- AlB2-type YB$_{2}$: GGA-PBE calculated density 5.063 g cm⁻³, nearest-neighbor distance averaged over all atoms 2.171 Å, a 3.295 Å, unit-cell parameter c 3.856 Å, average of the 12 shortest interatomic distances from the Y site 2.708 Å; vs experiment: density = 5.05 g/cm³ (AlB2 type, calculated from the unit cell), a = 3.304, c = 3.846 Å (diffraction)
- Ga$_{7}$NSb$_{6}$ (R3m): r²SCAN calculated density 5.534 g cm⁻³, nearest-neighbor distance averaged over all atoms 2.503 Å, a 4.218 Å, unit-cell parameter c 72.00 Å, average of the 4 shortest interatomic distances from the N site 2.335 Å
- CoAl (P6$_{3}$/mmc): GGA-PBE calculated density 5.785 g cm⁻³, nearest-neighbor distance averaged over all atoms 2.488 Å, a 2.715 Å, unit-cell parameter c 7.726 Å, average of the 12 shortest interatomic distances from the Al site 2.601 Å; vs experiment: CoAl (Pm-3m): density = 6.04 g/cm³ (given as specific gravity)
- Li$_{2}$PBiO$_{6}$ (R3): GGA-PBEsol calculated density 5.655 g cm⁻³, nearest-neighbor distance averaged over all atoms 1.830 Å, a 5.064 Å, unit-cell parameter c 13.87 Å, average of the 6 shortest interatomic distances from the P site 1.737 Å
- ordered Hf$_{0.25}$Zr$_{0.25}$Ti$_{0.5}$Se$_{2}$ (Pm): GGA-PBEsol calculated density 6.538 g cm⁻³, nearest-neighbor distance averaged over all atoms 2.603 Å, a 6.766 Å, unit cell dimension b 3.782 Å, unit-cell parameter c 10.42 Å, lattice parameter β (conventional cell) 108.2 deg
- Ta$_{5}$C$_{2}$N$_{3}$ (R$\bar{3}$m): GGA-PBE calculated density 14.65 g cm⁻³, nearest-neighbor distance averaged over all atoms 2.202 Å, a 3.130 Å, unit-cell parameter c 38.89 Å, average of the 6 shortest interatomic distances from the Ta site 2.225 Å
- Ta2Nb2TiN5 (C2/m): GGA-PBEsol calculated density 10.74 g cm⁻³, nearest-neighbor distance averaged over all atoms 2.143 Å, a 10.15 Å, unit cell dimension b 3.060 Å, unit-cell parameter c 7.635 Å, lattice parameter β (conventional cell) 119.8 deg
- TiSi$_{3}$Ge$_{4}$ (P$\bar{4}$3m): LDA calculated density 4.019 g cm⁻³, nearest-neighbor distance averaged over all atoms 2.412 Å, a 5.589 Å, average of the 4 shortest interatomic distances from the Ti site 2.473 Å
- ZrOSe (I$\bar{4}$m2): GGA-PBEsol calculated density 5.199 g cm⁻³, nearest-neighbor distance averaged over all atoms 2.284 Å, a 4.957 Å, unit-cell parameter c 9.684 Å, average of the 3 shortest interatomic distances from the Se site 2.517 Å
- CsCl-type RuSi, -1% biaxial strain in the (001) plane: GGA-PBE calculated density 8.603 g cm⁻³, nearest-neighbor distance averaged over all atoms 2.530 Å, shortest Si–neighbor distance in the first coordination shell 2.530 Å, distance from Si to its farthest first-shell neighbor 2.530 Å, strain perpendicular to the (001) plane 0.560 %; vs experiment: unstrained RuSi (β, B2, Pm-3m): density = 8.5 g/cm³
- austenite (Fe): GGA-PBE (remark: not the ground state) calculated density 8.696 g cm⁻³, nearest-neighbor distance averaged over all atoms 2.471 Å, a 3.494 Å, average of the 12 shortest interatomic distances from the Fe site 2.471 Å; vs experiment: density = 7.65 g/cm³ (γ, fcc, high-temperature phase), a = 3.656 Å (γ, fcc, high-temperature phase, above 908 C)
- InBN$_{2}$ (P$\bar{6}$m2): rev-vdW-DF2 calculated density 4.409 g cm⁻³, nearest-neighbor distance averaged over all atoms 1.878 Å, a 3.254 Å, unit-cell parameter c 6.312 Å, average of the 3 shortest interatomic distances from the In site 1.878 Å
- marcasite FeS$_{2}$ (Pnnm): GGA-PBEsol calculated density 5.103 g cm⁻³, nearest-neighbor distance averaged over all atoms 2.195 Å, a 4.371 Å, unit cell dimension b 5.338 Å, unit-cell parameter c 3.347 Å, average of the 4 shortest interatomic distances from the S site 2.216 Å; vs experiment: density = 4.887 g/cm³ (marcasite, specific gravity), a = 4.447, b = 5.429, c = 3.385 Å (marcasite, single crystal, 160 K, Pnnm setting, single-crystal X-ray diffraction, on the paper's own axes)
- Na$_{2}$MgF$_{4}$ (I4/mmm): GGA-PBEsol calculated density 2.764 g cm⁻³, nearest-neighbor distance averaged over all atoms 2.015 Å, a 3.861 Å, unit-cell parameter c 11.79 Å, average of the 9 shortest interatomic distances from the Na site 2.616 Å
- Ta$_{2}$W$_{2}$CN$_{3}$ (P3m1): GGA-PBE calculated density 15.40 g cm⁻³, nearest-neighbor distance averaged over all atoms 2.180 Å, a 2.949 Å, unit-cell parameter c 11.21 Å, average of the 6 shortest interatomic distances from the W site 2.180 Å
- PbGeSSe (Pmm2): GGA-PBE calculated density 6.074 g cm⁻³, nearest-neighbor distance averaged over all atoms 2.742 Å, a 4.055 Å, unit cell dimension b 5.830 Å, unit-cell parameter c 4.519 Å, average of the 6 shortest interatomic distances from the Ge site 3.028 Å